Computed values

formula	space group	case	functional	volume [Å³ per atom]	lab value
CoCu₁₁	C2/m, monoclinic	-	r²SCAN	11.5	-
Pb₄GeSe₃Te₂	R3̄m, rhombohedral	-	HSE	29.8	-
rocksalt thallous chloride	Fm3̄m, cubic	+1% isotropic strain within the (110) plane	GGA-PBEsol	32.0	unstrained TlCl (Pm-3m): volume = 29.68 Å³/atom (diffraction)
chrysene (C₁₈H₁₂)	-	at 0.5 GPa	r²SCAN+D3(BJ)	8.9	C18H12 (C2/c) at ambient pressure: volume = 9.49 Å³/atom (125 K, diffraction)